Within r²SCAN, Nb3SbS6 (Cm, No. 8) is found to have a computed direct band gap of 0.45 eV.
Within HSE, BaI4 (P21, No. 4) is found to have a computed direct band gap of 2.34 eV.
NaLaHgSe3 (R3m) was studied in r²SCAN+rVV10, where its computed direct band gap equals 1.03 eV.
Within HSE, ScSiO2(PO4) (P1) is found to have a computed direct band gap of 7.16 eV.
MgCs2Cl4 (Pnma, No. 62) was studied in HSE, where its computed direct band gap equals 6.52 eV.
Cd4Li14O9 (C2/m, No. 12) was studied in HSE, where its computed direct band gap equals 0.61 eV, its density equals 3.93 g/cc and its decomposition energy ΔE_d (compound minus competing phases) equals 41 meV per atom.
Within HSE, Cu2SiSe3 (Imm2) is found to have a computed direct band gap of 0.57 eV.
Within HSE, Ag3TeI (Pc, No. 7) is found to have a computed direct band gap of 1.50 eV.
Within HSE, Er3LiSiS7 (P63, No. 173) (remark: 4f levels left out) is found to have a computed direct band gap of 3.56 eV.
K2BeC2O6 (C2, No. 5) was studied in HSE, where its computed direct band gap equals 6.72 eV.
Ce2AsON (P3m1, No. 156) was studied in HSE, where its computed direct band gap equals 1.07 eV.
SnGe2O5 (P-1) was studied in HSE, where its computed direct band gap equals 3.43 eV.
WSeS (P-6m2, No. 187) was studied in HSE, where its computed direct band gap equals 1.29 eV. In the lab, WSeS (alloy, P63/mmc) shows an optical gap of 1.77 eV (1 layer, micro-photoluminescence peak).
NbLi3O4 (Pmmn, No. 59) was studied in HSE, where its computed direct band gap equals 5.26 eV and its density equals 3.53 g/cc.
Bi2SiO5 (Cmcm, No. 63) was studied in HSE, where its computed direct band gap equals 4.05 eV.
WGaCs3O6 (Cmc21, No. 36) was studied in HSE, where its computed direct band gap equals 4.92 eV.